Computed values

1. Pt3In3Sn2 in Pmm2, -0.5% biaxial strain in the (100) plane: MACE-MPA-0 (machine-learned potential) volume 22.9 Å³ per atom
2. hcp Pd, started as hcp: PET-OMAD-S (machine-learned potential) volume 14.6 Å³ per atom [lab value: Pd (Fm-3m): volume = 14.75 Å³/atom (diffraction)]
3. ordered W0.75Mo0.25Se2 in Imm2, no. 44, -0.75% biaxial strain in the (010) plane: PET-MAD-S 1.6+D3(BJ) (machine-learned potential) volume 20.5 Å³ per atom
4. TiTaWMo in Cmm2, no. 35, -1.6% biaxial strain in the (010) plane: EAM (force field) volume 16.4 Å³ per atom
5. Co3Pt2Pd in P4/mmm, no. 123: EAM (force field) volume 13.0 Å³ per atom
6. TaVO5 in P2/m, no. 10, at 20 GPa: PBEsol volume 10.9 Å³ per atom [lab value: TaVO5 (Pnma) at ambient pressure: volume = 16.19 Å³/atom (diffraction)]
7. HfZr2TiSi4 in Pm, +2% biaxial strain in the (001) plane: PBE volume 17.3 Å³ per atom
8. TiWNS in P-6m2, no. 187: PBEsol volume 12.2 Å³ per atom
9. TlPI4 in Cmmm, no. 65: PET-OMAD-S (machine-learned potential) volume 38.9 Å³ per atom
10. Sn5C3 in P-43m: PET-OMat-S (machine-learned potential) volume 21.0 Å³ per atom
11. Na2MgNiF7 in Imma, no. 74: PBE+U volume 12.6 Å³ per atom
12. Ga6Al2P7As in P3m1, no. 156, +2.25% biaxial strain in the (0001) plane: r²SCAN volume 21.4 Å³ per atom
13. MgZn2S2Se in P3m1, no. 156: PBEsol+D3(BJ) volume 20.8 Å³ per atom
14. cinnabar HgTe in P3121: PBEsol volume 30.0 Å³ per atom [lab value: HgTe (F-43m): volume = 33.85 Å³/atom (diffraction)]
15. FePtPdNi in R3m, no. 160, +1% biaxial strain in the (10-10) plane: PBEsol volume 13.2 Å³ per atom
16. SnBiSbTe4 in R3m, no. 160: r2SCAN+rVV10 volume 32.4 Å³ per atom